{"compound": "CsLaO2", "space_group": "P63/mmc", "method": "HSE", "E_f [eV per atom]": -2.61}
{"compound": "BaS2Sb2Se2", "space_group": "P-1, no. 2", "method": "r²SCAN", "E_f [eV per atom]": -0.93}
{"compound": "B2Pt4Tc3", "space_group": "R-3m, no. 166", "method": "GGA-PBEsol", "E_f [eV per atom]": -0.23}
{"compound": "CaPb2Po3", "space_group": "P-3m1, no. 164", "method": "r2SCAN+rVV10", "E_f [eV per atom]": -0.74}
{"compound": "CaCuSb2", "space_group": "P4/nmm, no. 129", "method": "GGA-PBEsol", "E_f [eV per atom]": -0.51}
{"compound": "Mo2AlSi3", "space_group": "C2", "method": "r²SCAN", "E_f [eV per atom]": -0.41}
{"compound": "CoFeMnTi", "space_group": "F-43m, no. 216", "method": "r²SCAN", "E_f [eV per atom]": -0.17}
{"compound": "ClO4Ta", "space_group": "P21, no. 4", "method": "r2SCAN+rVV10", "E_f [eV per atom]": -1.56}
{"compound": "As2HNa5", "space_group": "Cmc21, no. 36", "method": "r²SCAN", "E_f [eV per atom]": -0.48}
{"compound": "BO4SmSr", "space_group": "Amm2, no. 38", "method": "GGA-PBEsol", "E_f [eV per atom]": -3.05}
{"compound": "Li2MgSnTe4", "space_group": "I-42m", "method": "r2SCAN+rVV10", "E_f [eV per atom]": -0.76}
{"compound": "Li3AuSn", "space_group": "R3m", "method": "r2SCAN+rVV10", "E_f [eV per atom]": -0.48}
{"compound": "BaS2TeZr", "space_group": "P4/nmm, no. 129", "method": "r2SCAN+rVV10", "E_f [eV per atom]": -1.84}
{"compound": "B2GdNi3", "space_group": "P6/mmm, no. 191", "method": "r²SCAN", "E_f [eV per atom]": -0.42}
{"compound": "Cu3NbSe3Te", "space_group": "R3m, no. 160", "method": "r²SCAN", "E_f [eV per atom]": -0.55}
{"compound": "Cl2Zn", "space_group": "I4/mcm, no. 140", "measured": "Cl2Zn (Pna21): formation enthalpy = -415.1 kJ/mol (at 298 K)", "method": "rev-vdW-DF2", "E_f [eV per atom]": -1.23}
{"compound": "LaSe2Tl", "space_group": "Fd-3m, no. 227", "method": "r2SCAN+rVV10", "E_f [eV per atom]": -1.64}
{"compound": "Au3K3Sb2", "space_group": "R-3m, no. 166", "method": "r²SCAN", "E_f [eV per atom]": -0.55}
{"compound": "N3Sr3Tc", "space_group": "Cmcm, no. 63", "method": "GGA-PBEsol", "E_f [eV per atom]": -0.75}
{"compound": "Ca2S3Th", "space_group": "P-3m1, no. 164", "method": "r²SCAN", "E_f [eV per atom]": -2.25}
{"compound": "GaO4Sb", "space_group": "Cmmm, no. 65", "method": "r²SCAN", "E_f [eV per atom]": -1.79}
{"compound": "CaCd4MgSb4", "space_group": "P-3m1, no. 164", "method": "r2SCAN+rVV10", "E_f [eV per atom]": -0.38}
{"compound": "AuGeScTe3", "space_group": "R3m, no. 160", "method": "r2SCAN+rVV10", "E_f [eV per atom]": -0.52}
{"compound": "MoS4", "space_group": "R-3, no. 148", "method": "r²SCAN", "E_f [eV per atom]": -0.19}